{"compound": "trigonal Mg3Bi2", "measured": "longitudinal speed of sound = 3.12 km/s (polycrystal, resonant ultrasound spectroscopy), transverse speed of sound = 1.522 km/s (polycrystal, resonant ultrasound spectroscopy), Debye temperature = 175 K (single crystal, calorimetric, T^3 term of low-temperature heat capacity)", "method": "DFT (PBEsol)", "remark": "doubtful", "elastic constant C44 [GPa]": 15.04, "νH": 0.322, "polycrystalline P-wave velocity [km s⁻¹]": 3.260, "transverse sound velocity vt of the polycrystalline aggregate [km s⁻¹]": 1.672, "elastic-constant Debye temperature TD [K]": 183.3}
{"compound": "CoIr", "space_group": "P-3m1", "method": "DFT (PBE)", "DOS within ~0.2 eV of EF [states/eV per atom]": 1.037, "degree of spin polarisation around EF [%]": -11.61, "highest spin moment of any atom [μ_B]": 1.688}
{"compound": "Hf3Al3C5", "space_group": "P63/mmc", "system": "+2% equibiaxial strain in (10-10), other strain components zero", "method": "SevenNet-l3i5 (machine-learned potential)", "E_strained − E_unstrained [meV per atom]": 12.99, "avg. in-plane stress (+ = tension) [GPa]": 8.298}
{"compound": "PdCo3", "space_group": "Pmmm", "method": "EAM (force field)", "average volume per atom [Å³ per atom]": 12.3}
{"compound": "Te", "space_group": "P3221", "system": "at a pressure of 4 GPa", "measured": "Te (P3221) at ambient pressure: volume = 33.77 Å³/atom (diffraction)", "method": "PET-OMAD-S (machine-learned potential)", "remark": "doubtful", "average volume per atom [Å³ per atom]": 28.8}
{"compound": "CsCl-type NiAl", "measured": "bulk modulus = 166 GPa", "method": "DFT (PBE)", "K0 [GPa]": 161}
{"compound": "Hg4SSe3", "space_group": "P3m1", "method": "PET-OMAD-S (machine-learned potential)", "E_form [eV atom⁻¹]": -0.19}
{"compound": "Pd2Ni2SiGe3", "space_group": "Pm", "method": "MACE-MPA-0 (machine-learned potential)", "arithmetic mean of the Voigt and Reuss shear moduli [GPa]": 51.72, "Young's modulus (Voigt–Reuss–Hill average) [GPa]": 136.4}
{"compound": "NdNi2GeC", "space_group": "Cmcm", "method": "DFT (PBE)", "average volume per atom [Å³ per atom]": 14.7}
{"compound": "Zn5HgTe6", "space_group": "P3m1", "method": "MACE-MPA-0 (machine-learned potential)", "remark": "without LO-TO splitting", "highest-frequency Γ mode without LO–TO splitting [cm-1]": 179}
{"compound": "CSi3O8", "space_group": "C2/m", "method": "PBE0", "theoretical band gap [eV]": 5.89}
{"compound": "CdSn3O4", "space_group": "P4mm", "method": "optB88-vdW", "theoretical smallest direct gap [eV]": 1.471}
{"compound": "cubic ReO3", "method": "DFT (PBE)", "DOS within ~0.4 eV of EF [states/eV per atom]": 0.228}
{"compound": "Sn2Ge3SSe4", "space_group": "Cm", "system": "ε_biax = -1% in the (001) plane", "method": "DFT (PBEsol)", "E_strained − E_unstrained [meV per atom]": 1.948, "avg. in-plane stress (+ = tension) [GPa]": -1.285}
{"compound": "ReAg2Cl6", "space_group": "R-3", "measured": "volume = 23.19 Å³/atom (293 K, diffraction)", "method": "rev-vdW-DF2", "average volume per atom [Å³ per atom]": 22.8}
{"compound": "CsH2AsO4", "space_group": "P21/m", "system": "uniaxial strain ε = +1% along [100]", "measured": "unstrained CsH2AsO4 (Fdd2): volume = 15.72 Å³/atom (diffraction)", "method": "MACE-MPA-0 (machine-learned potential)", "average volume per atom [Å³ per atom]": 16.8}
{"compound": "ScInN2", "space_group": "P-3m1", "system": "+2.4% uniaxial strain along [0001], other dimensions held", "method": "DFT (PBE)", "remark": "doubtful", "static relative permittivity": 56.4}
{"compound": "SnZnO2", "space_group": "P4mm", "method": "r2SCAN+D3(BJ)", "cell parameter a [angstrom]": 3.869, "c lattice constant [angstrom]": 12.43, "mass per unit volume [g/cm3]": 5.782, "average nearest-neighbour interatomic distance [angstrom]": 2.086, "minimum distance from Sn to its nearest neighbors [angstrom]": 2.216, "d_max from Sn to its first coordination shell [angstrom]": 2.251}
{"compound": "Ag4As4Se7S", "space_group": "R3m", "method": "DFT (PBEsol)", "average volume per atom [Å³ per atom]": 20.2}
{"compound": "CsLuC2O6", "space_group": "C2/c", "system": "uniaxial strain ε = -2% along [100]", "method": "DFT (r2SCAN)", "E_strained − E_unstrained [meV per atom]": 0.908, "σ (uniaxial, tension positive) [GPa]": -0.725}
{"compound": "Na3P", "space_group": "Fm-3m", "method": "PET-OMat-S (machine-learned potential)", "lowest zone-centre optic mode frequency (negative when imaginary) [cm-1]": 98.07}
{"compound": "InGaPSb", "space_group": "Pmm2", "method": "MACE-MPA-0 (machine-learned potential)", "K0 [GPa]": 53}
{"compound": "CdHgZnTe3", "space_group": "Cm", "method": "MACE-MPA-0+D3(BJ) (machine-learned potential)", "arithmetic mean of the Voigt and Reuss shear moduli [GPa]": 14.23, "Young's modulus (Voigt–Reuss–Hill average) [GPa]": 38.55, "νH": 0.355, "polycrystalline P-wave velocity [km s⁻¹]": 3.137, "transverse sound velocity vt of the polycrystalline aggregate [km s⁻¹]": 1.489, "elastic-constant Debye temperature TD [K]": 155.8}
{"compound": "Zn3S2Se", "space_group": "I-4m2", "method": "DFT (PBEsol)", "lowest zone-centre optic mode frequency (negative when imaginary) [cm-1]": 70.95}